First-principles data

We ran LDA on O5VW (space group Amm2) and found that its E_form is -2.66 eV/atom.
When O3TiY (space group R-3c) is calculated with SevenNet-0 (machine-learned potential), the V/N is 11.8 Å³/atom. As measured, O3TiY (Pnma) has a volume of 11.55 Å³/atom (293 K, diffraction).
We ran GW (G₀W₀@PBE) on strontiofluorite (F2Sr) (under 2 GPa pressure) and found that its calculated E_gap is 10.09 eV.
When Mo3ReS4Te4 (space group Pm) (biaxial ε_∥ = +0.8%, (001) plane) is calculated with r2SCAN+D3(BJ), the unit-cell parameter a is 5.997 Å, the unit-cell edge length b is 3.313 Å, the unit cell dimension c is 13.00 Å, the density ρ is 7.164 g/cc, the mean nearest-neighbour distance is 2.523 Å and the shortest Re–neighbor distance in the first coordination shell is 2.430 Å.
We ran r2SCAN on Zr2GeSiO8 (space group C2/m) and found that its V/N is 10.7 Å³/atom.
When Cs2PbSnBr6 (space group Fm-3m) (+1.6% uniaxial strain along [001]) is calculated with PBEsol, the hole eff. mass (directional harmonic avg.) is 0.081 m0, the elastic strain energy is 1.484 meV atom⁻¹ and the longitudinal stress in uniaxial tension (+) or compression (−) is 0.757 GPa.
When MoSi4TaZr2 (space group Pmm2) is calculated with r2SCAN, the density of states within about 0.2 eV of the Fermi energy is 0.462 states/eV per atom.
When CaGa2 (space group Fd-3m) is calculated with PBEsol, the V/N is 20.0 Å³/atom.